Calculations on tetragonal TiO2 (P4_2/nmc, #137) (at 4 gigapascals) with LAK yield a volume of 10 A^3/atom. When TiO2 (P42/mnm) at ambient pressure is measured, the volume is 10.39 Å³/atom (diffraction). Calculations on orthorhombic YSc2In2N5 (Imm2, #44) (ε_biax = -0.8% in the (001) plane) with r2SCAN yield a volume of 12 A^3/atom. Calculations on MgAl2 (Fd-3m) (+0.75% biaxial strain in the (001) plane) with SCAN yield a volume of 19 A^3/atom. With PBE, we obtain for AuCu3-type LaPd3 (ε_biax = -3% in the (001) plane) a volume of 18 A^3/atom. When unstrained LaPd3 (Pm-3m) is measured, the volume is 18.89 Å³/atom (diffraction). With PET-OMat-S (machine-learned potential), we obtain for tetragonal Ba2FeNbO6 (P4/mmm, #123) (uniaxial strain ∥ [001]: +3.6%) (remark: not the ground state) a volume of 14 A^3/atom. Calculations on monoclinic TaTi3Si3Ge (Pm, #6) with PBEsol yield a volume of 15 A^3/atom. Calculations on HfZr2TiO8 (Cmm2) (-4.5% biaxial strain in the (001) plane) with r2SCAN yield a volume of 11 A^3/atom. With revPBE, we obtain for MgZnO2 (P3m1) (+1% biaxial strain in the (0001) plane) a volume of 13 A^3/atom. With vdW-DF-C09, we obtain for HgGe4S5 (I4/mmm) a volume of 20 A^3/atom. Calculations on orthorhombic LuNbO4 (Cmmm, #65) with MACE-MPA-0 (machine-learned potential) yield a volume of 13 A^3/atom. Calculations on ReRh (P4/mmm) (+2% uniaxial strain along [110]) with PBE yield a volume of 14 A^3/atom. With MACE-MPA-0 (machine-learned potential), we obtain for GaIn2 (P-3m1) a volume of 25 A^3/atom. Calculations on buetschliite (K2CaC2O6) with PET-OMAD-S (machine-learned potential) yield a volume of 14 A^3/atom. Experiment gives it a volume of 13.76 Å³/atom (diffraction). Calculations on rhombohedral La3ScO6 (R3, #146) with PBEsol yield a volume of 17 A^3/atom. Calculations on Sn2Ge3Te5 (C2/m) (+1% biaxial strain in the (001) plane) with PBEsol yield a volume of 28 A^3/atom. Calculations on monoclinic GeSi2 (Cm, #8) (ε_biax = +0.75% in the (001) plane) with PBEsol yield a volume of 21 A^3/atom. Calculations on orthorhombic K2Se3 (Cmc2_1, #36) (ε_biax = -3% in the (010) plane) with CHGNet 0.3.0 (machine-learned potential) (remark: doubtful: it relaxed to a cell whose proportions differ from the given one's by over 8%) yield a volume of 32 A^3/atom. Measurements on unstrained K2Se3 (Cmc21) find a volume of 30.89 Å³/atom (diffraction). With r2SCAN+rVV10, we obtain for 1T-SnSe2 (P-3m1) a volume of 26 A^3/atom. As measured, SnSe2 (P-3m1) has a volume of 25.74 Å³/atom (diffraction). With PBE+D3(BJ), we obtain for trigonal WMoS2Se2 (P3m1, #156) a volume of 19 A^3/atom. With PET-OMat-S (machine-learned potential), we obtain for rhombohedral Ga2Al3PSb4 (R3m, #160) (ε_biax = +1% in the (0001) plane) a volume of 29 A^3/atom. Calculations on RhNbO4 (I41md) with PBEsol yield a volume of 11 A^3/atom. Calculations on Zr3Si5Ge8 (Pmm2) with PBE yield a volume of 24 A^3/atom. With LDA, we obtain for tetragonal La2RuAlO6 (P4/mmm, #123) (at 12 gigapascals) a volume of 11 A^3/atom. Calculations on orthorhombic SiSn (Pmma, #51) with GFN1-xTB (tight binding) yield a volume of 27 A^3/atom.